First-principles data

Calculations on GdBi in Fm-3m with r2SCAN+rVV10 yield a shear modulus of 35.6 GPa, a Young's modulus of elasticity of 88.8 GPa, a Poisson ratio of 0.25, a mass density of 9.52 g/cm³, a modulus of hydrostatic compression of 58.4 GPa and a Ranganathan–Ostoja-Starzewski anisotropy index of 1.4. Calculations on AlSi2Te6 in #15 with r2SCAN+rVV10 yield a shear modulus of 9.1 GPa, a Young's modulus of elasticity of 23.0 GPa, a Poisson ratio of 0.27, a mass density of 4.77 g/cm³, a modulus of hydrostatic compression of 14.8 GPa and a Ranganathan–Ostoja-Starzewski anisotropy index of 3.0. With r2SCAN+U, we obtain for Y2Fe2O7 in Fd-3m a shear modulus of 71.0 GPa, a Young's modulus of elasticity of 189 GPa, a Poisson ratio of 0.33, a mass density of 5.30 g/cm³, a modulus of hydrostatic compression of 187 GPa and a Ranganathan–Ostoja-Starzewski anisotropy index of 0.29. Calculations on FeCo7 in Fmmm with r2SCAN meta-GGA yield a shear modulus of 92.0 GPa, a Young's modulus of elasticity of 240 GPa, a Poisson ratio of 0.31, a mass density of 8.88 g/cm³, a modulus of hydrostatic compression of 207 GPa and a Ranganathan–Ostoja-Starzewski anisotropy index of 2.3. With r2SCAN meta-GGA, we obtain for Ca2Ni2Au in #71 a shear modulus of 31.2 GPa, a Young's modulus of elasticity of 82.5 GPa, a Poisson ratio of 0.32, a mass density of 6.82 g/cm³, a modulus of hydrostatic compression of 75.0 GPa and a Ranganathan–Ostoja-Starzewski anisotropy index of 0.81. Calculations on La3Rh2PdSn3 in P-62m with r2SCAN meta-GGA yield a shear modulus of 39.4 GPa, a Young's modulus of elasticity of 104 GPa, a Poisson ratio of 0.32, a mass density of 8.60 g/cm³, a modulus of hydrostatic compression of 95.9 GPa and a Ranganathan–Ostoja-Starzewski anisotropy index of 0.11. With r2SCAN meta-GGA, we obtain for Hf2GeN in #194 a shear modulus of 88.9 GPa, a Young's modulus of elasticity of 229 GPa, a Poisson ratio of 0.29, a mass density of 12.1 g/cm³, a modulus of hydrostatic compression of 180 GPa and a Ranganathan–Ostoja-Starzewski anisotropy index of 0.57. Calculations on Sn3SbTe2 in #107 with r2SCAN+rVV10 yield a shear modulus of 21.1 GPa, a Young's modulus of elasticity of 54.3 GPa, a Poisson ratio of 0.28, a mass density of 6.63 g/cm³, a modulus of hydrostatic compression of 40.0 GPa and a Ranganathan–Ostoja-Starzewski anisotropy index of 3.5. Calculations on ZrNi4Al3 in #166 with r2SCAN meta-GGA yield a shear modulus of 67.4 GPa, a Young's modulus of elasticity of 177 GPa, a Poisson ratio of 0.31, a mass density of 6.41 g/cm³, a modulus of hydrostatic compression of 152 GPa and a Ranganathan–Ostoja-Starzewski anisotropy index of 0.89. Measurements on BaWO4 (scheelite, I41/a) find a bulk modulus of 52 GPa (300 K, powder x-ray diffraction under pressure). Measurements on BaWO4 (tetragonal, I41/a) find a density of 6.35 g/cm³. Calculations on BaWO4 in #141 with r2SCAN meta-GGA yield a shear modulus of 13.7 GPa, a Young's modulus of elasticity of 38.1 GPa, a Poisson ratio of 0.39, a mass density of 5.53 g/cm³, a modulus of hydrostatic compression of 56.2 GPa and a Ranganathan–Ostoja-Starzewski anisotropy index of 21. Measurements on OsP2 (Pnnm) find a density of 9.541 g/cm³ (x-ray). Calculations on marcasite-type OsP2 with r2SCAN meta-GGA yield a shear modulus of 172 GPa, a Young's modulus of elasticity of 410 GPa, a Poisson ratio of 0.19, a mass density of 9.44 g/cm³, a modulus of hydrostatic compression of 219 GPa and a Ranganathan–Ostoja-Starzewski anisotropy index of 0.44. With r2SCAN meta-GGA, we obtain for VO2F in #9 a shear modulus of 42.5 GPa, a Young's modulus of elasticity of 85.9 GPa, a Poisson ratio of 0.01, a mass density of 3.47 g/cm³, a modulus of hydrostatic compression of 23.7 GPa and a Ranganathan–Ostoja-Starzewski anisotropy index of 2.0. Calculations on Sc4AgZnGa2 in #166 with r2SCAN meta-GGA yield a shear modulus of 48.2 GPa, a Young's modulus of elasticity of 122 GPa, a Poisson ratio of 0.26, a mass density of 5.39 g/cm³, a modulus of hydrostatic compression of 86.3 GPa and a Ranganathan–Ostoja-Starzewski anisotropy index of 1.1. Calculations on Y2AlSiC in #11 with r2SCAN meta-GGA yield a shear modulus of 58.2 GPa, a Young's modulus of elasticity of 144 GPa, a Poisson ratio of 0.24, a mass density of 4.15 g/cm³, a modulus of hydrostatic compression of 89.5 GPa and a Ranganathan–Ostoja-Starzewski anisotropy index of 0.21. With r2SCAN meta-GGA, we obtain for SrCu4SbP2 in P4/mmm a shear modulus of 36.8 GPa, a Young's modulus of elasticity of 94.5 GPa, a Poisson ratio of 0.28, a mass density of 6.13 g/cm³, a modulus of hydrostatic compression of 72.4 GPa and a Ranganathan–Ostoja-Starzewski anisotropy index of 0.93. Calculations on ScHfCuGa in #216 with r2SCAN meta-GGA yield a shear modulus of 44.2 GPa, a Young's modulus of elasticity of 117 GPa, a Poisson ratio of 0.33, a mass density of 8.42 g/cm³, a modulus of hydrostatic compression of 112 GPa and a Ranganathan–Ostoja-Starzewski anisotropy index of 1.6. Calculations on MgScHf2N4 in #74 with r2SCAN meta-GGA yield a shear modulus of 170 GPa, a Young's modulus of elasticity of 407 GPa, a Poisson ratio of 0.20, a mass density of 8.84 g/cm³, a modulus of hydrostatic compression of 223 GPa and a Ranganathan–Ostoja-Starzewski anisotropy index of 0.04. Calculations on Hf4IrGa3 in #25 with r2SCAN meta-GGA yield a shear modulus of 67.9 GPa, a Young's modulus of elasticity of 176 GPa, a Poisson ratio of 0.30, a mass density of 12.5 g/cm³, a modulus of hydrostatic compression of 146 GPa and a Ranganathan–Ostoja-Starzewski anisotropy index of 2.0. With r2SCAN meta-GGA, we obtain for La6C2O2N in #12 a shear modulus of 47.7 GPa, a Young's modulus of elasticity of 120 GPa, a Poisson ratio of 0.26, a mass density of 6.59 g/cm³, a modulus of hydrostatic compression of 84.8 GPa and a Ranganathan–Ostoja-Starzewski anisotropy index of 0.04. Calculations on Nb3Ru4Zn in #123 with r2SCAN meta-GGA yield a shear modulus of 98.8 GPa, a Young's modulus of elasticity of 261 GPa, a Poisson ratio of 0.32, a mass density of 10.3 g/cm³, a modulus of hydrostatic compression of 245 GPa and a Ranganathan–Ostoja-Starzewski anisotropy index of 0.13. With r2SCAN+U, we obtain for Li2MnF5 in #15 a shear modulus of 27.5 GPa, a Young's modulus of elasticity of 71.0 GPa, a Poisson ratio of 0.29, a mass density of 3.24 g/cm³, a modulus of hydrostatic compression of 55.4 GPa and a Ranganathan–Ostoja-Starzewski anisotropy index of 0.52. With r2SCAN+rVV10, we obtain for ordered Hg0.5Cd0.5Se in #31 a shear modulus of 13.5 GPa, a Young's modulus of elasticity of 37.3 GPa, a Poisson ratio of 0.38, a mass density of 6.81 g/cm³, a modulus of hydrostatic compression of 53.6 GPa and a Ranganathan–Ostoja-Starzewski anisotropy index of 1.5. Calculations on NbVMo2 in P4/mmm with r2SCAN meta-GGA yield a shear modulus of 67.9 GPa, a Young's modulus of elasticity of 185 GPa, a Poisson ratio of 0.37, a mass density of 8.99 g/cm³, a modulus of hydrostatic compression of 230 GPa and a Ranganathan–Ostoja-Starzewski anisotropy index of 1.3. Calculations on MgRh3Sn2 in #65 with r2SCAN meta-GGA yield a shear modulus of 66.4 GPa, a Young's modulus of elasticity of 175 GPa, a Poisson ratio of 0.32, a mass density of 9.83 g/cm³, a modulus of hydrostatic compression of 163 GPa and a Ranganathan–Ostoja-Starzewski anisotropy index of 0.51.